{"compound": "GaGeSe", "space_group": "R-3m", "method": "LDA", "remark": "without LO-TO splitting", "top zone-centre optical mode [cm-1]": 306}
{"compound": "HfMoGe", "space_group": "P31m", "method": "r²SCAN", "D(E) averaged from about 0.4 eV below to about 0.4 eV above EF [states/eV per atom]": 0.827}
{"compound": "hexagonal Ga2S3", "space_group": "P61", "system": "Br substituting for S (site 3 of 3), 1 in 18", "method": "r²SCAN", "ΔE_sub [eV]": 1.3}
{"compound": "Ga3As2Sb", "space_group": "P-4m2", "system": "tellurium-for-antimony substitution, substitution level 1/4", "method": "r²SCAN", "calculated widest DOS gap near the Fermi level EF [eV]": 0.299, "calculated HOMO-LUMO gap [eV]": 0.000}
{"compound": "GeSi7", "space_group": "I-42m", "system": "neutral fluorine in an interstitial position, 32 atoms per supercell", "method": "r²SCAN", "maximum atomic displacement in the host lattice [Å]": 0.569}
{"compound": "Sc4CoPd2Zn(10-10) surface", "space_group": "R-3m", "system": "6.6 Å slab", "method": "r²SCAN", "D(E) averaged from about 0.2 eV below to about 0.2 eV above EF [states/eV per atom]": 0.774}
{"compound": "YSc5P6", "space_group": "C2/m", "system": "(010) surface, 11.3 Å film", "method": "HSE06", "D(E) averaged from about 0.2 eV below to about 0.2 eV above EF [states/eV per atom]": 0.120}
{"compound": "triclinic CuWO4", "system": "indium-for-copper substitution, substitution level 1/4", "method": "HISS", "remark": "not the ground state", "calculated HOMO-LUMO gap [eV]": 1.717, "net μ_spin per cell [Bohr magnetons]": 2, "maximum spin magnetic moment on a single atom [Bohr magnetons]": 0.830}
{"compound": "BaAu5(10-10) surface", "space_group": "P6/mmm", "system": "4.0 Å slab", "method": "GGA-PBEsol", "workfunction [eV]": 4.8}
{"compound": "cubic Pt3Al", "system": "palladium-for-aluminum substitution, 12.5% Pd substitution", "method": "MS0", "D(E) averaged from about 0.4 eV below to about 0.4 eV above EF [states/eV per atom]": 0.684}
{"compound": "FeGe2", "space_group": "I4/mcm", "method": "GGA-PBEsol", "D(E) averaged from about 0.4 eV below to about 0.4 eV above EF [states/eV per atom]": 0.550, "spin polarization around the Fermi energy [%]": -30.40, "maximum spin magnetic moment on a single atom [Bohr magnetons]": 1.194, "experimental value": "ordered moment 1.2 μB (for Fe)"}
{"compound": "TiBiSe2", "space_group": "P-6m2", "system": "neutral Bi vacancy, 36-atom cell, from the pure elements", "method": "GAM", "remark": "doubtful: it includes the strain energy of another functional's geometry", "formation enthalpy [eV]": -0.1}